Computed values

Calculations on Na2HgSe2 (I4/mmm) with PBEsol yield a volume of 29 Å³/atom.

In experiments on Be (P63/mmc), the volume is 8.11 Å³/atom (diffraction). With r2SCAN+D4, we obtain for hexagonal beryllium (No. 194) a volume of 8 Å³/atom.

With PET-MAD-S 1.6 (machine-learned potential), we obtain for rhombohedral PtLi₈O₆ (No. 148) a volume of 8 Å³/atom.

Calculations on Ca2ZnAs2 (I4/mmm) with r2SCAN yield a volume of 28 Å³/atom.